When interstitial H in Li3GaO3 (R-3) is calculated with the study of a defect in HSE06 (on r2SCAN+rVV10's structures), the interstitial hydrogen's donor level below the conduction-band bottom, by HSE06 is 1.18 eV, the defect's acceptor level by HSE06, above the valence-band top is 4.63 eV and the defect's deepest level by HSE06, from the nearer band edge is 1.18 eV.
We ran r2SCAN on NaB₅C (P4mm, tetragonal) and found that its density is 2.21 g/cm³, its energy above competing phases is 11 meV/atom and its cohesive energy is 5.85 eV/atom.
When LiRuO2 (C2/m) is calculated with r2SCAN, the net magnetic moment is 0.00 μB per atom.
We ran r2SCAN on a RhIrGe(210) slab (Pnma, orthorhombic) (slab: large) and found that its adsorption energy of H2O by r2SCAN is -0.50 eV, its adsorption energy of NH3 by r2SCAN is -1.00 eV and its adsorption energy of H2O less that of NH3 by r2SCAN is 0.51 eV.
Experiment gives MgSe (Fm-3m) a formation enthalpy of -293 kJ/mol (powder, tabulated experimental enthalpy). We ran r2SCAN+rVV10 on NaCl-type MgSe and found that its formation energy is -1.47 eV per atom.
When Mg₁₅NiO₁₆ (P4₂/mmc, tetragonal) is calculated with r2SCAN0, the net magnetic moment is 0.06 μB per atom.
We ran r2SCAN on a Ta₄NbRe₅(101̄0) slab (R3̄m, rhombohedral) and found that its surface energy is 3.61 J/m².
We ran r2SCAN+rVV10 on the (0001) surface of CsSc4O2N3 (R-3m) and found that its work function is 1.71 eV.
We ran r2SCAN on KMn₂Fe₈GaAs₄ (P2/m, monoclinic) and found that its density is 6.40 g/cm³, its cohesive energy is 3.83 eV/atom and its states at Fermi level is 0.457 per eV per atom.
When Mg₂HgZnSe₄ (I4̄2m, tetragonal) is calculated with r2SCAN+rVV10, the bulk modulus is 55 GPa.
When CdIn₄As₄Te (C2/m, monoclinic) is calculated with r2SCAN+rVV10, the volume is 29.1 Å³ per atom.
When In₂AlN₃ (I4̄m2, tetragonal) is calculated with r2SCAN+rVV10, the net magnetic moment is 0.00 μB per atom.
We ran HSE06 on Be₄B₆O₁₃ (P3, trigonal) and found that its formation energy is -2.54 eV per atom.
When beta-Li₃TaO₄ is calculated with HSE06, the net magnetic moment is 0.00 μB per atom.
When H₂SiCO (Pnma, orthorhombic) is calculated with r2SCAN+rVV10 (remark: no self-trapped carrier was found), the hole self-trapping energy is 0.00 eV.
When MnAuHg (I4mm, tetragonal) is calculated with OFR2, the density is 14.27 g/cm³ and the states at Fermi level is 0.27 per eV per atom.
When Sr₂BiAlS₅ (Pnma, orthorhombic) is calculated with r2SCAN+rVV10, the volume is 24.6 Å³ per atom.
When InS (R3m, rhombohedral) is calculated with r2SCAN+rVV10, the shear modulus is 18 GPa and the Young's modulus is 45 GPa.
When B₅C₆N₅ (Cm, monoclinic) is calculated with r2SCAN+rVV10, the shear modulus is 105 GPa and the Young's modulus is 255 GPa.
We ran r2SCAN on NaSr₂Ni₄Al₂Si₂ (P4/mmm, tetragonal) and found that its net magnetic moment is 0.00 μB per atom.
We ran a learned potential (on structures that it relaxed and DFT didn't) on Bi2O3 (Cmcm) (ion: Cu, by: interstitial, charge: 1, directions: 1) and found that its migration barrier for interstitial Cu⁺ along the easiest path, by a learned potential is 0.31 eV.
When W2FeGe6 (Immm) is calculated with r2SCAN, the formation energy is 0.22 eV per atom.
When a B11 TiCu(001) slab is calculated with r2SCAN, the surface energy is 2.02 J/m².
We ran r2SCAN on CsKNa₂Li₁₂Si₄O₁₆ (I4/m, tetragonal) and found that its electronic permittivity by r2SCAN is 2.63.